First-principles data

Formula	Symmetry	Case	observed	Method	Remark	Result
ordered InSe0.75S0.25	-	Sb replacing Se (site 3 of 3) in a sheet, on 1 of 12 sublattice sites	-	r2SCAN meta-GGA	-	calculated maximum bandgap in the neighbourhood of the Fermi energy 1.143 eV; calculated E_LUMO − E_HOMO 0.500 eV
PbSnSeTe	P2/m	S substituting for Te (next to 2 Pb and 4 Sn), 6.25% S	-	B3LYP	-	calculated maximum bandgap in the neighbourhood of the Fermi energy 0.966 eV; calculated E_LUMO − E_HOMO 0.966 eV
MgS5TeZn5	P3m1	neutral S-on-Te antisite defect, 48-atom host supercell	-	DD-r²SCANH	-	calculated maximum bandgap in the neighbourhood of the Fermi energy 2.173 eV; calculated E_LUMO − E_HOMO 2.173 eV
Al6AsP3Sb2	P3m1	Hg replacing Al (site 4 of 6), on 1 of 18 sublattice sites	-	HSE06 hybrid DFT	-	calculated maximum bandgap in the neighbourhood of the Fermi energy 0.251 eV; calculated E_LUMO − E_HOMO 0.000 eV
stannite Cu2GeS4Zn	-	Pb replacing Ge, on 1 of 4 sublattice sites	undoped Cu2GeS4Zn (stannite, I-42m): band gap = 2.25 eV (300 K, direct)	HLE16	-	calculated maximum bandgap in the neighbourhood of the Fermi energy 0.933 eV; calculated E_LUMO − E_HOMO 0.288 eV
FeO5PZn	P-1	-	-	mTASK	doubtful	calculated maximum bandgap in the neighbourhood of the Fermi energy 2.321 eV
Cu2GaAlO4	Pmma	neutral Cu-on-Ga antisite, 32-atom cell	undoped CuAl0.5Ga0.5O2 (alloy, R-3m): band gap = 2.84 eV (optical absorption)	M08-HX	doubtful	calculated maximum bandgap in the neighbourhood of the Fermi energy 3.256 eV; calculated E_LUMO − E_HOMO 3.256 eV
Ga5As4Sb	I-4	neutral Ga-on-Sb antisite, 40-atom cell	-	HSE06 hybrid DFT	-	calculated maximum bandgap in the neighbourhood of the Fermi energy 0.900 eV; calculated E_LUMO − E_HOMO 0.000 eV
Lu2O2Se	P6_3/mmc	neutral Lu self-interstitial, 30-atom host supercell	-	DFT (PBEsol)	doubtful: the moment doesn't fit the electron count, so bands are partly filled on this k-mesh	calculated maximum bandgap in the neighbourhood of the Fermi energy 1.185 eV; calculated E_LUMO − E_HOMO 0.000 eV
GaN	-	Au replacing Ga, dopant: Au, 25%	undoped GaN (wurtzite, P63mc): band gap = 3.44 eV (300 K)	HSE06 hybrid DFT	-	calculated maximum bandgap in the neighbourhood of the Fermi energy 0.353 eV; calculated E_LUMO − E_HOMO 0.000 eV; total spin moment ms of the cell 0.080 μB; max. atomic spin moment ms 0.039 μB
Ag2CdGeSe2Te2	C2	Cu replacing Ag, on 1 of 8 sublattice sites	-	HSE06 hybrid DFT	-	calculated maximum bandgap in the neighbourhood of the Fermi energy 0.745 eV; calculated E_LUMO − E_HOMO 0.745 eV
Ba2LaNbO6	C2/m	S replacing O (5-fold site), on 1 of 24 sublattice sites	-	BLYP	-	calculated maximum bandgap in the neighbourhood of the Fermi energy 2.876 eV; calculated E_LUMO − E_HOMO 2.876 eV
O3W	P-42_1m	Li replacing W, on 1 of 8 sublattice sites	undoped O3W (phase not stated): band gap = 2.7 eV (indirect, approximate)	SCAN+rVV10	-	calculated maximum bandgap in the neighbourhood of the Fermi energy 2.045 eV
HfS3	P21/m	-	band gap = 2.45 eV (monoclinic P2_1/m, single crystal, UV-VIS absorption)	HSE06+D3(BJ)	-	calculated maximum bandgap in the neighbourhood of the Fermi energy 1.975 eV; calculated E_LUMO − E_HOMO 1.975 eV
CaPS3	-	neutral vacant Ca site in a sheet, 40-atom host supercell	-	HSE06 hybrid DFT	-	calculated maximum bandgap in the neighbourhood of the Fermi energy 3.455 eV; total spin moment ms of the cell 2 μB; max. atomic spin moment ms 0.203 μB
ordered Ga0.25Al0.75P	Pmm2	-0.75% biaxial strain in the (100) plane ({110} of the parent cubic lattice)	-	evGW0@r²SCAN	-	calculated maximum bandgap in the neighbourhood of the Fermi energy 2.248 eV; calculated E_LUMO − E_HOMO 2.248 eV
AgInSSe	I2_12_12_1	Hg replacing In, on 1 of 8 sublattice sites	-	HSE06 hybrid DFT	-	calculated maximum bandgap in the neighbourhood of the Fermi energy 1.097 eV; calculated E_LUMO − E_HOMO 0.000 eV
CdF6Ni	R-3	-	-	DD-r²SCANH	-	calculated maximum bandgap in the neighbourhood of the Fermi energy 4.701 eV; calculated E_LUMO − E_HOMO 4.701 eV
Al2NbO8Ta	Cm	N replacing O (site 8 of 8), dopant: N, 12.5%	-	GW (G0W0@r²SCAN)	-	calculated maximum bandgap in the neighbourhood of the Fermi energy 2.554 eV; calculated E_LUMO − E_HOMO 2.554 eV
kaliochalcite (Cu2H3KO10S2)	-	Au replacing Cu, on 1 of 4 sublattice sites	-	DSH	doubtful	calculated maximum bandgap in the neighbourhood of the Fermi energy 4.369 eV
Br3CuRb2	Pnma	Cl replacing Br (site 1 of 3), on 1 of 24 sublattice sites	-	HSE06 hybrid DFT	-	calculated maximum bandgap in the neighbourhood of the Fermi energy 3.565 eV; calculated E_LUMO − E_HOMO 3.565 eV
CdMg3O8Sn2	C2/m	neutral vacant O site (next to 1 Cd, 1 Mg and 2 Sn), 28-atom host supercell	-	TPSS	-	calculated maximum bandgap in the neighbourhood of the Fermi energy 1.117 eV; calculated E_LUMO − E_HOMO 1.117 eV
Ga2Al5N7	C2/m	C substituting for N (next to 4 Al and 2 Ga), 1 in 21	-	DD-r²SCANH	-	calculated maximum bandgap in the neighbourhood of the Fermi energy 3.041 eV; calculated E_LUMO − E_HOMO 1.328 eV; total spin moment ms of the cell 1 μB; max. atomic spin moment ms 0.290 μB
In6O12Re	R-3	neutral vacant O site (4-fold site), 38-atom host supercell	-	revM06	doubtful	calculated maximum bandgap in the neighbourhood of the Fermi energy 3.113 eV